How well do first-principles methods describe C8H8ClNO2 (P21)?

Volume: calculated: r²SCAN+rVV10 9.75 Å³/atom | expt.: 10.68 Å³/atom (293 K, diffraction)